DFT results

Hf6VSiC4 in P-6m2, no. 187 by PET-OMat-S (machine-learned potential) → GH 104.3 GPa, E_VRH 257.2 GPa, elastic modulus C11 306.2 GPa, elastic modulus C12 89.71 GPa, elastic modulus C13 93.31 GPa, elastic modulus C33 277.0 GPa
Sc3B5N8 in P3m1 by PBE+D3(BJ) → mean atomic volume 9.9 Å³ per atom
TiPtS4 in P2/m, no. 10 by MACE-MPA-0+D3(BJ) (machine-learned potential) → B0 40 GPa
PbSi5Ge6 in P-4m2, no. 115 by DFT (PBE) (remark: doubtful: it includes the strain energy of another functional's geometry) → E_form 0.13 eV per atom
InBi in P4/nmm by PBE+D3(BJ) → mean atomic volume 29.4 Å³ per atom [experiment: volume 29.88 Å³/atom (diffraction)]
TaS2, 2D sheet, in the unit cell of TaSe2 by DFT (PBEsol) → electronic DOS in a window of about ±0.2 eV centered on the Fermi energy 0.576 states/eV per atom
FePtNi2 in Pmm2, no. 25 by DFT (PBEsol) → electronic DOS in a window of about ±0.4 eV centered on the Fermi energy 0.918 states/eV per atom, near-EF spin polarization -52.89 %, largest local magnetic moment (spin contribution) 3.006 Bohr magnetons
Bi2O2S in I4/mmm by DFT (PBEsol) → D_calc 9.214 g/cm^3, mean distance to the closest neighbouring atom 2.479 Å, cell parameter a 3.819 Å, c 11.91 Å, average S-site bond length (20 nearest neighbors) 3.454 Å
KAgCl2 in P-3m1, no. 164 by r2SCAN meta-GGA → D_calc 3.540 g/cm^3, mean distance to the closest neighbouring atom 2.882 Å, cell parameter a 4.094 Å, c 7.041 Å, average K-site bond length (8 nearest neighbors) 3.202 Å
Hg2AsCl in R3m by PBE+D3(BJ) → electronic DOS in a window of about ±0.2 eV centered on the Fermi energy 0.166 states/eV per atom
HfRhGe in P-62m, at 6 GPa by r2SCAN meta-GGA → mean atomic volume 15.8 Å³ per atom
ordered Ga0.5Al0.5Bi in P3m1, no. 156, ε = -2.4% along [0001], all other strain components zero by DFT (PBEsol) → E(ε) − E(0) 5.155 meV per atom, uniaxial normal stress (compression negative) -2.179 GPa
Ge2Ga2O5 in P-3m1, no. 164, pressurized to 1.5 GPa by rev-vdW-DF2 → volume strain εV -1.982 %
NbMo3N4 in P2/m, no. 10, uniaxial strain ε = -1.5% along [001] by r2SCAN meta-GGA → cell parameter a 4.981 Å, unit-cell parameter b 2.892 Å, c 5.625 Å, D_calc 8.949 g/cm^3, mean distance to the closest neighbouring atom 2.173 Å, minimum first-shell coordination distance d_min of N 2.165 Å
PbGe9 in Imm2, no. 44, uniaxial strain ε = -3% along [100] by GFN1-xTB (tight binding) → electronic DOS in a window of about ±0.2 eV centered on the Fermi energy 0.070 states/eV per atom, E(ε) − E(0) 5.739 meV per atom, uniaxial normal stress (compression negative) -2.377 GPa
tausonite (SrTiO3), initialized in Pm-3m symmetry by DFT (PBEsol) → E_form -3.28 eV per atom [experiment: formation enthalpy -1653 kJ/mol (perovskite, galvanic cell measurements)]
ZrTaSi4 in C2/m, no. 12 by LAK (remark: doubtful: it includes the strain energy of another functional's geometry) → E_form -0.33 eV per atom
Ta7NbC2N2 in Pm, no. 6, -3.6% equibiaxial strain in (010), other strain components zero by DFT (PBEsol) → electronic DOS in a window of about ±0.4 eV centered on the Fermi energy 0.338 states/eV per atom, E(ε) − E(0) 79.39 meV per atom, ⟨σ∥⟩ (tension positive) -28.66 GPa
Mg2SnSiN4 in I-4, no. 82 by DFT-LDA → cell parameter a 4.670 Å, c 8.757 Å, D_calc 4.373 g/cm^3, mean distance to the closest neighbouring atom 1.873 Å, minimum first-shell coordination distance d_min of Mg 2.056 Å, first-shell Mg bond distance (max.) 2.096 Å
Ga2AlBAs4 in P3m1, no. 156 by PET-OMAD-S (machine-learned potential) → E_form -0.11 eV per atom
ordered NbAs0.5P1.5 in Cm, no. 8, uniaxial strain ε = -1.5% along [001] by DFT (PBE) → first-shell P bond distance (max.) 2.988 Å, average lateral strain 0.348 %
ScGe2GaTe5 in P3m1 by rev-vdW-DF2 → mean atomic volume 27.9 Å³ per atom
rock-salt TaN by WC → electronic DOS in a window of about ±0.2 eV centered on the Fermi energy 0.410 states/eV per atom, avg. Fermi velocity vF 9.671 10⁵ m/s
TaMo3S8 in P-6m2, no. 187, uniaxial strain ε = +1.5% along [0001] by DFT-LDA → electronic DOS in a window of about ±0.4 eV centered on the Fermi energy 0.174 states/eV per atom